Calculated properties

We ran RPBE on a (110) slab of ordered Mg$_{0.75}$Zn$_{0.25}$S (P4/mmm) (12.7 Å thick) and found that its VBM depth below vacuum is 4.97 eV.
When a (10$\bar{1}$0) slab of layered hexagonal aluminium nitride (8.6 Å thick) is calculated with HSE06@PBE, the VBM depth below vacuum is 5.56 eV. As measured, AlN (P63mc) has an ionisation energy of 9.5 eV (air-exposed epitaxial film, unchanged after sputter and anneal, synchrotron ARUPS).
We ran DFT-r2SCAN on a two-dimensional crystal of ZrPI (remark: doubtful) and found that its VBM depth below vacuum is 6.86 eV.
When a (11$\bar{2}$0) slab of Si$_2$CGe (P3m1) (7.0 Å thick) is calculated with DFT-PBEsol, the VBM depth below vacuum is 4.92 eV.
We ran DFT-PBE on a (111) slab of dicesium tin hexaiodide double perovskite (20.0 Å thick) and found that its VBM depth below vacuum is 5.36 eV. In the lab, Cs2SnI6 (Fm-3m) shows an ionisation energy of 5.94 eV (powder, 300 K, UPS).
When a (100) slab of tetragonal germanium(IV) oxide (8.8 Å thick) is calculated with DFT-PBEsol, the VBM depth below vacuum is 8.44 eV.
We ran r2SCAN+rVV10 on a two-dimensional crystal of PbAs$_2$Se$_2$Te$_2$ (R$\bar{3}$m) (2 monolayers) and found that its VBM depth below vacuum is 5.12 eV.
We ran revTPSS on the (110) surface of chalcopyrite CdGeAs2 (I-42d) (4.2 Å film) and found that its VBM depth below vacuum is 5.37 eV.
When a (11$\bar{2}$0) slab of ordered AlP$_{0.5}$Sb$_{0.5}$ (R3m) (12.4 Å thick) is calculated with DFT-PBE, the VBM depth below vacuum is 4.88 eV.
We ran DFT-PBE on a (100) slab of RbO (Immm) (12.5 Å thick) and found that its VBM depth below vacuum is 1.94 eV.
We ran DFT-r2SCAN on a (100) slab of Ti$_2$PtPdSi$_2$ (Pmn2$_1$) (3.8 Å thick) and found that its VBM depth below vacuum is 4.57 eV.
We ran DFT-PBE on a (010) slab of ditantalum pentoxide (Pmmn) (6.6 Å thick) and found that its VBM depth below vacuum is 5.60 eV.
We ran DFT-PBEsol on the (010) surface of Cd3SeTe2 (Imm2) (13.5 Å film) and found that its VBM depth below vacuum is 5.33 eV.
When a (110) slab of orthorhombic tridymite (silicon(IV) oxide) (C222$_1$) (4.4 Å thick) is calculated with DFT-HSE06, the VBM depth below vacuum is 9.67 eV. As measured, SiO2 (amorphous) has an ionisation energy of 9.4 eV.
When a (11$\bar{2}$0) slab of In$_2$GaN$_3$ (P3m1) (3.4 Å thick) is calculated with DFT-PBE, the VBM depth below vacuum is 5.48 eV.
We ran DFT-PBEsol on the (010) surface of Al4As3Sb (Cm) (6.2 Å film) and found that its VBM depth below vacuum is 5.23 eV.